Computed values

r2SCAN+D4 gives AlSb₂O₄Br in P4/mmm, tetragonal a volume of 14 Å³/atom. r2SCAN predicts that PbAgCsF₆ in P312, trigonal has a volume of 23 Å³/atom. MACE-MPA-0 (machine-learned potential) gives MoZrSi₄C₆ in Pmm2, orthorhombic a volume of 12 Å³/atom. r2SCAN+D4 predicts that zinc-blende aluminum arsenide in F-43m, cubic (-2% biaxial strain parallel to (111)) has a volume of 22 Å³/atom. In the lab, unstrained AlAs (F-43m) shows a volume of 22.67 Å³/atom (diffraction). rev-vdW-DF2 predicts that trigonal selenium in P3₁21, trigonal (under an applied pressure of 2 GPa) has a volume of 24 Å³/atom. In the lab, Se (P3121) at ambient pressure shows a volume of 27.26 Å³/atom (diffraction). PBEsol gives TiVSi2 in P2/m a volume of 13 Å³/atom. PBEsol predicts that LiTaO2 in P63/mmc has a volume of 9 Å³/atom. LDA predicts that BiNi₆V in P4/mmm, tetragonal (-3% biaxial strain parallel to (001)) has a volume of 12 Å³/atom. PET-OMat-S (machine-learned potential) gives ZnCu₂Ni in Fm-3m, cubic a volume of 12 Å³/atom. Experiment gives ZnCu2Ni (P4/mmm) a volume of 12.01 Å³/atom (diffraction). PBEsol gives ScZrP in P4/nmm a volume of 18 Å³/atom. HISS+SOC predicts that TaNb3AsN3 in Pmm2 has a volume of 12 Å³/atom. LDA gives Cu₂RhAu in P4/mmm, tetragonal (remark: doubtful: it relaxed to a cell whose proportions differ from the given one's by over 8%) a volume of 13 Å³/atom. MACE-MPA-0 (machine-learned potential) gives Zn₂Au₄HfMg in P4/mmm, tetragonal a volume of 17 Å³/atom. r2SCAN predicts that B1 potassium fluoride (+0.8% biaxial strain parallel to (111)) has a volume of 19 Å³/atom. Measurements on unstrained KF (Fm-3m) find a volume of 19.11 Å³/atom (diffraction). PET-MAD-S 1.6 (machine-learned potential) gives Al₃In₃N₂Sb₄ in P3m1, trigonal a volume of 25 Å³/atom. MACE-MPA-0 (machine-learned potential) predicts that Ga₂CaP₂O₇ in R32, rhombohedral has a volume of 15 Å³/atom.